First-principles data

Within DFT (r2SCAN), zincblende SZn is found to have a mean electron effective mass of 0.19 electron masses. Measurements on SZn (F-43m) find an electron mass of 0.2 m_e (infrared cyclotron resonance in pulsed fields).